InGa3N4 in R3m, No. 160, +1.5% shear, axes [1-100] and [11-20] by DFT-HSE06 -> calculated band gap E_g 1.71 eV [experimental value: In0.25Ga0.75N (alloy, wurtzite, P63mc): band gap = 2.71 eV (film, spectroscopic ellipsometry)]
Zr3CN in R32 by HSE12 -> calculated band gap E_g 0.00 eV